{"formula": "tetragonal Mg-Sc-Ni compound Mg2Sc2Ni", "sg": "No. 139", "xc": "DFT (PBEsol)", "E_form [eV atom⁻¹]": -0.24}
{"formula": "L1₂-ordered Pt3Ag", "case": "-0.8% uniaxial deformation along [001]", "xc": "DFT (LDA)", "remark": "doubtful", "electronic DOS in a window of about ±0.2 eV centered on the Fermi energy [states/eV per atom]": 0.883}
{"formula": "Fr2AgGaF6", "sg": "Fm-3m", "xc": "DFT (r2SCAN)", "calculated direct band gap [eV]": 3.349}
{"formula": "rhombohedral Mg-Au-Cu compound Mg2AuCu3", "sg": "No. 166", "xc": "DFT (PBEsol)", "E_form [eV atom⁻¹]": -0.24}
{"formula": "rhombohedral Zr2PdN (zirconium palladium nitride)", "sg": "No. 166", "case": "at the lattice parameters of Ti2PdN", "xc": "hybrid DFT (HSE06)", "calculated electronic band gap [eV]": 0.00}
{"formula": "tetragonal Zn2SnGeN4", "sg": "No. 82", "xc": "DFT (LDA)", "average electron effective mass [m_0]": 0.14}
{"formula": "rhombohedral CaPdBi2O6 (calcium palladium bismuth oxide)", "sg": "No. 146", "case": "at the lattice parameters of SrPdBi2O6", "xc": "AM05", "calculated electronic band gap [eV]": 1.03}
{"formula": "tetragonal VGa2F4 (vanadium gallium fluoride)", "sg": "No. 139", "xc": "MACE-MPA-0 (machine-learned potential)", "lowest Γ-point phonon frequency excluding acoustic modes (imaginary reported as negative) [cm⁻¹]": 30.20}
{"formula": "ε-indium monoselenide", "case": "-3% uniaxial deformation along [0001]", "xc": "DFT (LDA)", "volume [Å³ per atom]": 27.2}
{"formula": "trigonal MgZn2Se3 (magnesium zinc selenide)", "sg": "No. 157", "xc": "OFR2", "average electron effective mass [m_0]": 0.14}
{"formula": "V4CrMn", "sg": "P4/mmm", "xc": "DFT (r2SCAN)", "E_form [eV atom⁻¹]": -0.06}
{"formula": "orthorhombic titanium dioxide", "sg": "No. 59", "experiment": "TiO2 (phase not stated): density = 4.26 g/cm³", "xc": "DFT (r2SCAN)", "D_calc [g/cm³]": 3.865, "mean nearest-neighbour (NN) spacing [Å]": 1.864, "length of lattice vector a [Å]": 3.019, "cell parameter along the b axis [Å]": 3.715}
{"formula": "orthorhombic boron phosphide", "sg": "No. 42", "xc": "GFN1-xTB (tight binding)", "max. Γ phonon freq. (computed cell) [cm⁻¹]": 916.8}
{"formula": "monoclinic Ti-Cd-In compound Ti10CdIn", "sg": "No. 12", "xc": "DFT (PBEsol)", "lowest Γ-point phonon frequency excluding acoustic modes (imaginary reported as negative) [cm⁻¹]": 76.05}
{"formula": "monoclinic CuBTeSe", "sg": "No. 9", "xc": "SevenNet-l3i5 (machine-learned potential)", "arithmetic mean of the Voigt and Reuss shear moduli [GPa]": 27.19, "Young's modulus E in the Hill approximation [GPa]": 70.85, "polycrystalline Poisson's ratio ν (Hill average)": 0.303, "longitudinal acoustic velocity (polycrystalline average) [km s⁻¹]": 4.004, "transverse acoustic velocity v_T in polycrystalline form [km s⁻¹]": 2.129, "θ_D from elastic constants [K]": 263.4}
{"formula": "rhombohedral NaGaIn2I6 (sodium gallium indium iodide)", "sg": "No. 148", "xc": "DFT (LDA)", "volume [Å³ per atom]": 35.1}
{"formula": "tetragonal Rb5NaSOTe", "sg": "No. 99", "xc": "hybrid DFT (HSE06)", "D_calc [g/cm³]": 2.721, "mean nearest-neighbour (NN) spacing [Å]": 2.833, "length of lattice vector a [Å]": 5.853, "unit cell dimension c [Å]": 11.15, "mean nearest-neighbour distance of O [Å]": 2.146, "mean nearest-neighbour distance of S [Å]": 2.569}
{"formula": "rhombohedral Mg2HgZn2O5 (magnesium mercury zinc oxide)", "sg": "No. 160", "xc": "MACE-MPA-0 (machine-learned potential)", "volume [Å³ per atom]": 13.3}
{"formula": "tetragonal CaMgAsH", "sg": "No. 129", "xc": "LDA+SOC", "directional harmonic mean hole mass ⟨1/m_h*⟩⁻¹ [m_0]": 0.572, "arithmetic mean of the Voigt and Reuss shear moduli [GPa]": 33.63, "Young's modulus E in the Hill approximation [GPa]": 82.53, "second-order elastic constant C11 [GPa]": 120.9, "second-order elastic constant C12 [GPa]": 16.02}
{"formula": "orthorhombic La4Se3O4", "sg": "No. 38", "case": "under biaxial strain of -0.8% in the (010) plane", "xc": "DFT (PBEsol)", "strain energy per atom [meV atom⁻¹]": 1.242, "average of the two in-plane principal stresses (tension taken as positive) [GPa]": -1.237}
{"formula": "NaLi2Se9", "sg": "Imm2", "xc": "MS1", "remark": "doubtful: it includes the strain energy of another functional's geometry", "E_form [eV atom⁻¹]": -0.39}
{"formula": "hexagonal lanthanum indate", "sg": "No. 194", "xc": "GAM", "average high-frequency dielectric constant": 4.410, "n_∞ (orientational average)": 2.100, "birefringence Δn (n_e − n_o)": -0.030}
{"formula": "L12 CoPt3", "case": "under biaxial strain of +3% in the (001) plane", "experiment": "unstrained CoPt3 (L1_2 ordered, Pm-3m): ordered moment = 1.64 μB (for Co, bulk, chemically ordered, polarized neutron scattering)", "xc": "r²SCAN+SOC", "remark": "doubtful: the run may have ended in a false, metastable or unconverged electronic or spin state", "electronic DOS in a window of about ±0.2 eV centered on the Fermi energy [states/eV per atom]": 1.175, "max. atomic spin moment m_s [μB]": 2.279, "maximum absolute local orbital moment [μB]": 0.088}
{"formula": "triclinic Ag4Pb2S2Te3Se", "sg": "No. 1", "xc": "DFT (LDA)", "electronic DOS in a window of about ±0.4 eV centered on the Fermi energy [states/eV per atom]": 0.496}
{"formula": "rhombohedral CuTlO2 (copper thallium oxide)", "sg": "No. 166", "xc": "HISS", "remark": "without LO-TO splitting", "highest phonon wavenumber at q = 0 (without LO–TO splitting) [cm⁻¹]": 664}
{"formula": "orthorhombic Rb2Cu2HfS4 (rubidium copper hafnium sulfide)", "sg": "No. 21", "case": "+3% uniaxial deformation along [001]", "xc": "AM05", "volume [Å³ per atom]": 24.0}
{"formula": "monoclinic Y-Zn-Al compound Y2ZnAl6", "sg": "No. 12", "xc": "HISS", "electronic DOS in a window of about ±0.2 eV centered on the Fermi energy [states/eV per atom]": 0.224}
{"formula": "rhombohedral yttrium orthoaluminate", "sg": "No. 167", "experiment": "YAlO3 (P63/mmc): volume = 12.34 Å³/atom (diffraction)", "xc": "DFT (PBEsol)", "volume [Å³ per atom]": 10.0}
{"formula": "Rb2TeO4", "sg": "I4/mmm", "xc": "SevenNet-l3i5 (machine-learned potential)", "E_form [eV atom⁻¹]": -1.33}
{"formula": "cubic Cr-Ir compound CrIr3", "sg": "No. 221", "case": "under biaxial strain of -1.5% in the (110) plane", "xc": "LAK", "electronic DOS in a window of about ±0.2 eV centered on the Fermi energy [states/eV per atom]": 0.617, "avg. Fermi velocity v_F [10⁵ m/s]": 6.191, "spin polarisation near the Fermi level [%]": 43.41, "max. atomic spin moment m_s [μB]": 2.565}
{"formula": "tetragonal BSi2As", "sg": "No. 122", "case": "P = 4.5 GPa", "xc": "DFT (r2SCAN)", "volume [Å³ per atom]": 15.6}
{"formula": "hexagonal CsPbCO3F", "sg": "No. 187", "case": "under biaxial strain of +1.5% in the (0001) plane", "experiment": "unstrained CsPbCO3F (P-6m2): volume = 18.35 Å³/atom (293 K, diffraction)", "xc": "hybrid DFT (HSE06)", "volume [Å³ per atom]": 18.7}